PBEsol gives HfIn$_2$Tl (space group I$\bar{4}$m2, #119) a theoretical band gap of 0.00 eV. HSE06 predicts that BaSrLa$_4$Mg$_2$O$_{10}$ (space group I422, #97) has a theoretical smallest direct gap of 5.054 eV. r²SCAN gives MgBe$_2$Zn$_2$Te$_5$ (space group R3m, #160) a volume of 27.2 Å³/atom. HSE03+SOC predicts that WRuIr2 (space group Ama2) has a theoretical band gap of 0.00 eV. evGW@r2SCAN gives KTlS$_3$ (space group Cmc2$_1$, #36) ([001]–[010] shear strain: +2.25%) a theoretical band gap of 2.41 eV. SOGGA gives In2Ga3P4Sb (space group R3m) (+1.6% biaxial strain in the (0001) plane, other dimensions held) a lowest optical phonon at the zone centre (negative if imaginary) of 36.85 cm⁻¹. HISS predicts that Zr$_4$B$_2$TeSe (space group P$\bar{6}$m2, #187) (at the lattice parameters of Zr$_4$C$_2$TeSe) has a density of states within about 0.2 eV of the Fermi level of 0.362 states/eV per atom. PBEsol gives YLuTa$_2$O$_8$ (space group C2, #5) a static permittivity of 19.7. HSE06 predicts that In3S2 (space group R-3m) (on the lattice of Sc3S2) has a theoretical band gap of 0.00 eV. r²SCAN gives Ta$_2$W$_2$Mo (space group I4mm, #107) (+1% [100] uniaxial strain) a volume of 16.6 Å³/atom. HSE06 gives Ca$_4$SnTe$_5$ (space group I4/mmm, #139) an energy of formation of -1.52 eV/atom. HSE06 gives Sc$_2$Co (space group I4/mcm, #140) a density of states within about 0.2 eV of the Fermi level of 0.830 states/eV per atom. r²SCAN gives Mg$_3$Cu$_2$In (space group P4/mmm, #123) a volume of 17.7 Å³/atom. r²SCAN gives Mg$_6$SSe$_5$ (space group C2/m, #12) (remark: without LO-TO splitting) a top optical phonon of 339 cm-1. MACE-MPA-0 (machine-learned potential) gives MnFe$_7$N$_2$ (space group I4/mmm, #139) a volume of 10.7 Å³/atom. SCAN gives rock-salt SnAs (space group Fm-3m) (at 2 GPa) a theoretical band gap of 0.00 eV. GAM predicts that Hf$_2$Ir (space group I4/mcm, #140) has an energy of formation of -0.47 eV/atom. HISS predicts that RbLiTeBr$_6$ (space group P312, #149) has a theoretical band gap of 3.61 eV. r²SCAN gives SrCaZnBi$_2$ (space group Cmc2$_1$, #36) a hole mass (harmonic mean over directions) of 0.162 m_e and a highest zone-centre vibration of the computed cell of 223.7 cm⁻¹. r2SCAN+D3(BJ)-ATM gives Mg2SnSiAs4 (space group I-4) a hole mass (harmonic mean over directions) of 0.308 m_e. HSE06 predicts that Tl$_3$H$_2$F (space group I4/mmm, #139) (remark: doubtful: it relaxed to a cell whose proportions differ from the given one's by over 8%) has an energy of formation of -0.27 eV/atom. sX-LDA gives BaHfN$_2$ (space group P4/nmm, #129) a theoretical band gap of 1.77 eV. Experimentally, it has a band gap of 2.17 eV (polycrystal, optical absorption edge). r2SCAN+D3(BJ) predicts that lithium metaaluminate (LiAlO$_2$) (space group I$\bar{4}$2d, #122) (at the lattice parameters of LiGaO$_2$) (remark: without LO-TO splitting) has a top optical phonon of 749 cm-1. r2SCAN+rVV10 predicts that SnSb$_2$S$_2$Te$_2$ (space group R3m, #160) (+2.4% [1$\bar{1}$00] uniaxial strain) has a lowest optical phonon at the zone centre (negative if imaginary) of 27.08 cm⁻¹. HSE06 gives InGa$_3$N$_3$Sb (space group Pm, #6) a lowest optical phonon at the zone centre (negative if imaginary) of 71.61 cm⁻¹. HSE06 gives TaPt (space group Pmma, #51) (+2% [001] uniaxial strain) a volume of 16.3 Å³/atom. PBEsol gives Sn$_4$Si$_3$C (space group P3m1, #156) (+1.5% (0001) biaxial strain) (remark: without LO-TO splitting) a top optical phonon of 529 cm-1. r²SCAN predicts that Au$_3$Al (space group R$\bar{3}$m, #166) (remark: doubtful) has a mean Fermi velocity of 7.286 10⁵ m/s. HSE06 predicts that Ti$_3$Mo$_3$Sb$_2$ (space group R32, #155) has a density of states within about 0.2 eV of the Fermi level of 0.316 states/eV per atom. r²SCAN gives BaSr$_2$GaO (space group P4/mmm, #123) an energy of formation of -1.33 eV/atom. LDA gives YAuSTe (space group R$\bar{3}$m, #166) (remark: doubtful: it includes the strain energy of another functional's geometry) an energy of formation of -1.11 eV/atom. PBEsol predicts that Au$_2$CuPSe$_4$ (space group I$\bar{4}$, #82) has a highest zone-centre vibration of the computed cell of 325.1 cm⁻¹.